compound, symmetry, case, functional, remark, result, experimental value
tetragonal pentaerythritol (C5H12O4), -, P = 8 GPa, rVV10, -, volume 6 Å³/atom, "C5H12O4 (I-4) at ambient pressure: volume = 7.49 Å³/atom (15 K, diffraction)"
Au3Cr, No. 221, under biaxial strain of +1% in the (001) plane, PBEsol+DMFT, -, largest lasting moment of a d shell in the paramagnet 4.490 μB; largest instantaneous moment of a d shell 4.551 μB, -
ScLuSi, No. 139, under biaxial strain of -3% in the (001) plane, r²SCAN, -, lattice constant a 4.035 Å; lattice constant c 15.27 Å; density 6.624 g/cm³; mean distance to the nearest neighbour 2.866 Å; shortest distance from Sc to its first shell of neighbours 2.848 Å; longest distance from Sc to its first shell of neighbours 2.853 Å, -
Al2GaAs3, No. 156, -, r²SCAN, -, formation energy -0.6 eV/atom, -
Li3YAs2, P-3m1, -, MGGAC, -, mean electron effective mass 0.37 m_e, -
Sn2Ba3O7, No. 65, under biaxial strain of -0.8% in the (100) plane, PBEsol, -, "energy relative to the unstrained cell 1.030 meV/atom; mean in-plane stress, positive in tension -1.060 GPa", -
Sn2Fe3Ge, No. 191, uud spin arrangement, r2SCAN+SOC, doubtful, density of states within about 0.2 eV of the Fermi level 0.873 states/eV per atom; energy relative to the parallel start 339.0 meV per Fe atom, -
ordered Cd0.4Hg0.6Te, No. 160, -, PET-MAD-S 1.6+D3(BJ) (machine-learned potential), -, elastic constant C44 6.99 GPa; Poisson's ratio (Hill average) 0.396; longitudinal speed of sound in a polycrystal 2.754 km/s; transverse speed of sound in a polycrystal 1.145 km/s; elastic Debye temperature 118.2 K, -
CoIr2W, No. 63, -, PBEsol, -, volume 13 Å³/atom, -
ErCsS2, No. 194, -, PET-OMat-S (machine-learned potential), not the ground state, shear modulus (Hill average) 24.91 GPa; Young's modulus (Hill average) 62.36 GPa; elastic constant C11 77.29 GPa; elastic constant C12 24.71 GPa; elastic constant C13 22.20 GPa; elastic constant C33 83.88 GPa, -
InGaAs2, Imma, -, PET-OMat-S (machine-learned potential), -, volume 22 Å³/atom, -
AgGdGe, No. 194, -, PET-OMat-S (machine-learned potential), -, lowest optical phonon at the zone centre (negative if imaginary) -81.51 cm⁻¹, -
Ca3Sc2Cr2As2O5, I4/mmm, -, r²SCAN, -, density of states within about 0.4 eV of the Fermi level 0.231 states/eV per atom; largest spin moment on one atom 3.134 μB, -
SnHgCu2Se4, No. 25, -, MACE-MPA-0 (machine-learned potential), -, energy relative to the I-42m order 34.10 meV/atom, -
CuNi2Rh3, No. 156, -, PBEsol, -, density of states within about 0.2 eV of the Fermi level 1.480 states/eV per atom; spin polarisation near the Fermi level -14.90 %; largest spin moment on one atom 0.686 μB, -
Mg3Zr2Hf, No. 139, under biaxial strain of -1% in the (110) plane, PET-OMAD-S (machine-learned potential), -, volume 21 Å³/atom, -
Si7C, No. 25, -, PBEsol, -, volume 17 Å³/atom, -
VPt3Zn2, P4/mmm, -, PBEsol, -, volume 14 Å³/atom, -
Bi2O2Se, No. 139, under +1.5% shear between [001] and [100], HSE06, doubtful, hole mass (harmonic mean over directions) 0.459 m_e, "unstrained Bi2O2Se (I4/mmm): hole mass = 0.3 m_e (single crystal, transverse, ARPES)"
BaTaP2, R-3m, -, PET-MAD-S 1.6 (machine-learned potential), -, formation energy -0.9 eV/atom, -
Al2GaSb3, No. 156, "P3m1-ordered, unlike-pair fraction 33%", r2SCAN+D4, -, formation energy -0.2 eV/atom, -
CoPd2, Immm, +1.5% biaxial strain in the (001) plane, SevenNet-0 (machine-learned potential), -, "energy relative to the unstrained cell 4.548 meV/atom; mean in-plane stress, positive in tension 3.387 GPa", -
Al2Fe6O, No. 225, moments aligned in the same direction, LDA, -, density of states within about 0.2 eV of the Fermi level 1.399 states/eV per atom; spin polarisation near the Fermi level -43.62 %; largest spin moment on one atom 0.843 μB, -
Lu2AlNbO7, Cm, +1.6% biaxial strain in the (001) plane, r²SCAN, -, longest distance from Al to its first shell of neighbours 1.809 Å; strain normal to the (001) plane -1.745 %, -
Cd3MgSe3Te, No. 25, under biaxial strain of -1% in the (001) plane, r²SCAN, -, "energy relative to the unstrained cell 2.034 meV/atom; mean in-plane stress, positive in tension -1.213 GPa", -
Co2MnCrZr2, No. 63, "biaxially strained by +3% in the (100) plane, cell otherwise fixed", SevenNet-l3i5 (machine-learned potential), -, "energy relative to the unstrained cell 27.22 meV/atom; mean in-plane stress, positive in tension 9.305 GPa", -
HfGeO4, No. 65, under biaxial strain of -1.2% in the (100) plane, WC, -, volume 11 Å³/atom, unstrained HfGeO4 (I41/a): volume = 10.34 Å³/atom (diffraction)
Al6NiTi, No. 12, "C2/m-ordered, unlike-pair fraction 83%", PBEsol, -, density of states within about 0.4 eV of the Fermi level 0.449 states/eV per atom; energy relative to the C2/m order with 50% unlike pairs 3.124 meV/atom, -
ZrAl4GeS10, No. 38, "biaxially strained by +1% in the (100) plane, cell otherwise fixed", TASK, -, theoretical smallest direct gap 1.354 eV, -
La3LuSc2O9, P3m1, -2% biaxial strain in the (0001) plane, HSE06, -, lattice constant a 3.640 Å; lattice constant c 18.00 Å; density 6.639 g/cm³; mean distance to the nearest neighbour 2.245 Å; shortest distance from Sc to its first shell of neighbours 2.038 Å; longest distance from Sc to its first shell of neighbours 2.474 Å, -
ordered InTe0.5Se0.5, No. 186, -, HSE06+D3, -, theoretical smallest direct gap 0.945 eV, -
RuB, No. 187, P = 6 GPa, LDA, -, volume 10 Å³/atom, -